When In3GaAs4 (R3m) ((0001) in-plane biaxial strain of +0.8%) is calculated with DFT-PBEsol (remark: without LO-TO splitting), the highest zone-center phonon is 244 cm⁻¹. When V2TaNbO8 (C2/m) ([100] axis strained uniaxially by +3%) is calculated with MACE-MPA-0 (machine-learned potential), the volume is 11.7 Å³ per atom. We ran PET-MAD-S 1.6+D3(BJ) (machine-learned potential) on Cu2Al2Se3Te (C2) and found that its volume is 22.6 Å³ per atom. We ran DFT-PBE on HfSiC2 (R3m) ((0001) in-plane biaxial strain of +2.25%) and found that its static dielectric constant is 16.5. We ran DFT-PBE on PbCdF4 (P4/mmm) ([110] axis strained uniaxially by +1.5%) and found that its electron effective mass is 0.50 electron masses. When a 2D sheet of NbWS2Se2 (in-plane εxx = εyy = -0.8%) is calculated with revPBE, the density of states within about 0.2 eV of the Fermi level is 0.524 states/eV per atom. When In2MnFeO6 (P-6m2) is calculated with DFT-PBEsol, the formation energy is -1.56 eV per atom. When LiPS3 (C2/m) (-1% uniaxial strain along [010]) is calculated with SevenNet-l3i5+D3(BJ) (machine-learned potential), the volume is 19.4 Å³ per atom. Experiment gives unstrained LiPS3 (C2/m) a volume of 20.67 Å³/atom (diffraction). When Ag2ClBr (P4/nmm) is calculated with PBE+D3, the formation energy is -0.56 eV per atom. When WReTe4 (P-6m2) is calculated with optB88-vdW (remark: doubtful: it includes the strain energy of another functional's geometry), the formation energy is 0.19 eV per atom. When InAlAsSb (P3m1) (uniaxial [11-20] strain of -3%, laterally clamped) is calculated with PBEsol+D3, the density of states within about 0.2 eV of the Fermi level is 0.051 states/eV per atom. We ran DFT (r2SCAN) on BaIn2 (P4/nmm) and found that its volume is 34.5 Å³ per atom.